Ca8Rh in Fm-3m, (111) surface, 19.1 Å film by HISS -> theoretical band gap E$_{g}$ 0.00 eV
Zn$_{2}$RhHf in Cmm2 by DFT (PBEsol) -> theoretical band gap E$_{g}$ 0.00 eV
calcium metastannate(100) surface in Pnma, 11.4 Å slab by r2SCAN meta-GGA -> theoretical band gap E$_{g}$ 2.18 eV; vs measured: bulk CaSnO3 (Pnma): optical gap = 4.44 eV (at an unstated temperature)
La2NiAgZn in P21/m by SG4 -> theoretical band gap E$_{g}$ 0.00 eV